First-principles data

rubidium cobalt fluoride (RbCoF3) (#123) | GGA-PBEsol | cell volume per atom 13.5 Å³ per atom
α-tantalum hemicarbide (#164) | AM05 (remark: doubtful) | average Fermi velocity 4.088 10⁵ m/s
NaHg2AlS4 (#121) | PET-OMat-S (machine-learned potential) | modulus of rigidity (Hill average) 13.23 GPa | Young's modulus (Voigt–Reuss–Hill average) 36.14 GPa | elastic stiffness coefficient c11 64.39 GPa | elastic stiffness coefficient c12 39.70 GPa | elastic stiffness coefficient c13 40.43 GPa | elastic stiffness coefficient c33 44.57 GPa
EuCuSF (#129), +2% uniaxial deformation along [001], cell otherwise fixed | HSE | net spin moment 1.75 μB/atom
La4PdCuZn2 (#187) | r²SCAN+D3(BJ) | D(E) averaged from about 0.2 eV below to about 0.2 eV above EF 1.062 states/eV per atom | modulus of rigidity (Hill average) 16.56 GPa | Young's modulus (Voigt–Reuss–Hill average) 41.01 GPa | elastic stiffness coefficient c11 75.99 GPa | elastic stiffness coefficient c12 37.05 GPa | elastic stiffness coefficient c13 12.88 GPa
Hf2Ti2In (Pmmm), +1% biaxial strain in the (001) plane | r²SCAN | cell parameter a 3.239 Å | unit-cell edge length b 4.098 Å | cell parameter along the c axis 15.32 Å | density ρ 9.271 g/cm^3 | average distance from each atom to its closest neighbor 2.957 Å | distance from hafnium to the closest atom in its first coordination shell 2.942 Å
Mn5Fe (Cm) | r²SCAN | cell volume per atom 10.3 Å³ per atom
C7H5P (#7), +0.5% [010] uniaxial strain | HSE06+D3 (remark: doubtful: the cell may not be fully relaxed) | computed VBM–CBM gap 3.80 eV
VNi5 (Cmmm) | GGA-PBEsol | ΔEf -0.18 eV/atom
Fe3Pt2Ni (#12) | HSE | cell volume per atom 13.7 Å³ per atom
Ba2HfZrF12 (#21) | GGA-PBEsol | computed VBM–CBM gap 6.60 eV
TiAg (#166) | HSE | D(E) averaged from about 0.4 eV below to about 0.4 eV above EF 0.989 states/eV per atom
Ta2Nb2SiP7 (#1) | PET-OMat-S (machine-learned potential) | modulus of rigidity (Hill average) 71.03 GPa | Young's modulus (Voigt–Reuss–Hill average) 181.1 GPa | ν_VRH 0.275 | longitudinal acoustic velocity (polycrystalline average) 5.838 km s⁻¹ | transverse elastic wave velocity in the polycrystal 3.252 km s⁻¹ | Debye temperature derived from elastic moduli 424.9 K
AuPbBi (#216) | HSE (remark: doubtful: the k-mesh, or the interpolation on it, may be too coarse) | average Fermi velocity 8.949 10⁵ m/s
Na4KI5 (#166) | SevenNet-0 (machine-learned potential) | compression modulus 15 GPa
ilmenite-type zinc metastannate (#148), +1% uniaxial deformation along [0001], cell otherwise fixed | DFT-LDA | hole effective mass mh* harmonically averaged over directions 2.052 m_e
AgLiIn2Te4 (I-4) | PET-OMat-S+D3(BJ) (machine-learned potential) | cell volume per atom 32.7 Å³ per atom
USbAsO6, two-dimensional crystal, +1% in-plane biaxial strain | HISS (remark: doubtful) | EA 2.74 eV
tantalum monoboride (TaB) (#63) | r²SCAN | cell volume per atom 11.3 Å³ per atom [measured: volume 11.21 Å³/atom (diffraction)]
CoNi3Cu2 (P3m1), +2.4% uniaxial strain along [11-20] | GGA-PBEsol | cell volume per atom 10.8 Å³ per atom
Zr2NbCo2 (#71) | BEEF-vdW | cell volume per atom 17.1 Å³ per atom
In2Ga2AsSb3 (R-3m), -2.25% uniaxial strain along [0001] | GGA-PBEsol | cell volume per atom 24.0 Å³ per atom
AuNi2InSn4 (P-3m1) | r²SCAN | cell parameter a 4.238 Å | cell parameter along the c axis 10.63 Å | density ρ 9.075 g/cm^3 | average distance from each atom to its closest neighbor 2.642 Å | distance from indium to the closest atom in its first coordination shell 2.665 Å | longest In–X distance (X = first-shell neighbor) 2.665 Å
scheelite-type PWO (#88), +0.5% [001] uniaxial strain | GGA-PBEsol | me* 0.97 m_e
RuCo3Ag (#160) | GGA-PBEsol | cell volume per atom 12.4 Å³ per atom
PdAl2 (#225), at a pressure of 4 GPa | r²SCAN+D3(BJ)-ATM | D(E) averaged from about 0.2 eV below to about 0.2 eV above EF 0.358 states/eV per atom | average Fermi velocity 11.21 10⁵ m/s
BaSrCuAsO (#6), Pm site ordering, fraction of unlike pairs = 64% | SevenNet-0+D3(BJ) (machine-learned potential) | cell volume per atom 22.5 Å³ per atom
Pb4Se3Te (#160) | r²SCAN | ΔEf -0.44 eV/atom
MgMnSe2 (P-4m2), at 1.5 GPa | GGA-PBEsol | (V − V0)/V0 -2.671 %
K2HgSiTe4 (#132), P-42m site ordering, fraction of unlike pairs = 0% | GGA-PBEsol | cell volume per atom 30.6 Å³ per atom
Ti2MnIn (P4/mmm), at 8 GPa | DFT-LDA | cell volume per atom 14.3 Å³ per atom
Zr4TlCdC2 (#187) | r²SCAN | D(E) averaged from about 0.2 eV below to about 0.2 eV above EF 0.506 states/eV per atom